Calculations on stibnite Sb2S3 with PBEsol yield a volume per atom of 23.7 A^3/atom. Experiment gives it a volume of 24.25 Å³/atom (diffraction).

Calculations on rhombohedral Ni3S2 with r2SCAN+D3 yield a volume per atom of 12.9 A^3/atom. Measurements on Ni3S2 (R32) find a volume of 13.50 Å³/atom (diffraction).

Calculations on YAuGe in P6_3mc with SCAN yield a volume per atom of 20.5 A^3/atom. As measured, it has a volume of 20.52 Å³/atom (diffraction).

With PBE+D3, we obtain for pyrite-type OsS2 in Pa-3 a volume per atom of 14.8 A^3/atom. In experiments on it, the volume is 14.79 Å³/atom (diffraction).

Calculations on rock-salt LuN with B3LYP yield a volume per atom of 13.8 A^3/atom. Measurements on LuN (Fm-3m) find a volume of 13.53 Å³/atom (diffraction).

Calculations on LaCoGe3 in I4mm with r2SCAN+rVV10 yield a volume per atom of 18.4 A^3/atom. Experiment gives it a volume of 18.67 Å³/atom (diffraction).

With SCAN, we obtain for OsO2 in P4_2/mnm a volume per atom of 10.6 A^3/atom. Experiment gives OsO2 (P42/mnm) a volume of 10.75 Å³/atom (diffraction).

Calculations on α-GeTe in R3m with LDA yield a volume per atom of 25.6 A^3/atom. In the lab, GeTe (Fm-3m) shows a volume of 27.16 Å³/atom (diffraction).